Computed values

Li2Pb2S3 [P-3m1] | r2SCAN+rVV10 | shear modulus G 26 GPa | Young's modulus (Y) 67 GPa
Hf3ZnN [Cmcm] | r2SCAN+rVV10 | shear modulus G 106 GPa | Young's modulus (Y) 262 GPa
Ru2Si3 [Pbcn] | r2SCAN meta-GGA | shear modulus G 128 GPa | Young's modulus (Y) 321 GPa
HfPtAl [P-62m] | r2SCAN meta-GGA | shear modulus G 47 GPa | Young's modulus (Y) 128 GPa
LaMo2O6 [P-31m] | r2SCAN meta-GGA | shear modulus G 36 GPa | Young's modulus (Y) 99 GPa
ferroelectric orthorhombic HfO2 | r2SCAN+rVV10 | shear modulus G 122 GPa | Young's modulus (Y) 310 GPa; vs expt.: HfO2 (P21/c): shear modulus 109.2 GPa (powder, sonic resonance at room temperature); HfO2 (phase not stated): Young's modulus 220 GPa
Ni8Zn [P-31m] | r2SCAN+rVV10 | shear modulus G 101 GPa | Young's modulus (Y) 261 GPa
RbHgSb [P63/mmc] | r2SCAN+rVV10 | shear modulus G 16 GPa | Young's modulus (Y) 40 GPa
Ag5Au2Al [Pbam] | r2SCAN meta-GGA | shear modulus G 28 GPa | Young's modulus (Y) 78 GPa
Ta2CoAl3 [R-3m] | r2SCAN meta-GGA | shear modulus G 131 GPa | Young's modulus (Y) 317 GPa
Cu24PtTi3Mo4Se32 [Cm] | r2SCAN meta-GGA | shear modulus G 19 GPa | Young's modulus (Y) 48 GPa
Ca5P8 [C2/m] | r2SCAN meta-GGA | shear modulus G 42 GPa | Young's modulus (Y) 100 GPa
La3CoO7 [Cmcm] | r2SCAN meta-GGA | shear modulus G 49 GPa | Young's modulus (Y) 129 GPa
Ti2C [Fd-3m] | r2SCAN meta-GGA | shear modulus G 80 GPa | Young's modulus (Y) 203 GPa
CaYAl4 [F-43m] | r2SCAN meta-GGA | shear modulus G 56 GPa | Young's modulus (Y) 133 GPa
CaSnGeO5 [P-1] | r2SCAN meta-GGA | shear modulus G 56.2 GPa | Young's modulus (Y) 145 GPa